crystal & space group & functional & result & expt. \\
\hline
β-quartz GeO₂ & No. 180 & SevenNet-0 (machine-learned potential) & volume 16.8 Å³ per atom & GeO2 (P42/mnm): volume 9.23 Å³/atom (diffraction) \\
TlVC2 & R3m & GW (G0W0 from PBE) & calculated band gap 0.66 eV & - \\